Calculated properties

r2SCAN+rVV10 predicts that P1 Pd1 Sc1 [F-43m] has a volume of 17.6 Å³/atom.

r2SCAN+rVV10 predicts that VBrCl [P63mc] has a volume of 23.1 Å³/atom.

r2SCAN+U gives Fe1 Li2 O3 [C2/m] a volume of 8.5 Å³/atom.

DFT-HSE06 predicts that zincblende magnesium telluride has a volume of 33.8 Å³/atom. Experiment gives MgTe (P63mc) a volume of 33.00 Å³/atom (diffraction).

r2SCAN+rVV10 gives scandium oxybromide [Pmmn] a volume of 20.1 Å³/atom. In the lab, it shows a volume of 20.36 Å³/atom (293 K, diffraction).

DFT-r2SCAN gives C2 Ca1 Li1 N1 [Cm] a volume of 12.5 Å³/atom.

DFT-PBE predicts that BaCrI4 [I4/mcm] has a volume of 42.5 Å³/atom.

r2SCAN+rVV10 predicts that Mo1 N1 Ta1 [P4/nmm] has a volume of 12.2 Å³/atom. In the lab, it shows a volume of 12.34 Å³/atom (diffraction).